Within DFT-r2SCAN, SnSi7C2 (Cm) (under biaxial strain of +0.8% in the (001) plane) is found to have a lattice parameter a of 12.08 Å, a b-axis length of 3.653 Å, a length of lattice vector c of 8.899 Å, a mass density of 3.283 g/cm^3, an average nearest-neighbor distance ⟨d_NN⟩ of 2.124 Å and a minimum distance from Si to its nearest neighbors of 1.911 Å. Within DFT-HSE06, SrCaO2 (P-3m1) (P-3m1 ordering, 38% unlike pairs) is found to have an E − E(P-3m1 order, 25% unlike pairs) of -0.445 meV per atom. pentaniobium trisilicide (Nb5Si3) (I4/mcm) (+3% axial strain in the [100] direction) was studied in DFT-PBEsol, where its volume per atom equals 16.1 Å^3/atom. In experiments on unstrained Nb5Si3 (I4/mcm), the volume is 15.91 Å³/atom (diffraction). Pb3ZnS3Se (R3m) was studied in PET-OMat-S (machine-learned potential), where its volume per atom equals 25.7 Å^3/atom. Within MS1, Zr2BN (Cmcm) is found to have a ΔH_f of -1.27 eV/atom. Within DFT-r2SCAN, CrFeB2 (Cmcm) is found to have an electronic density of states near the Fermi level (within about 0.4 eV) of 0.531 states/eV per atom, a degree of spin polarisation around E_F of -18.36 % and a maximum site-projected spin moment of 2.496 Bohr magnetons. Within PET-OMat-S (machine-learned potential), In5Al2Sb7 (I-4m2) is found to have an elastic stiffness coefficient c44 of 26.70 GPa, a Poisson's ratio (Voigt–Reuss–Hill average) of 0.292, an empirically predicted hardness H_V of 2.962 GPa, a longitudinal wave speed c_L in a polycrystal of 3.628 km s⁻¹, a transverse sound velocity v_t of the polycrystalline aggregate of 1.966 km s⁻¹ and a Debye temperature from elastic constants of 200.4 K. NdPt2Zn3 (P6/mmm) was studied in DFT-r2SCAN, where its volume per atom equals 17.7 Å^3/atom.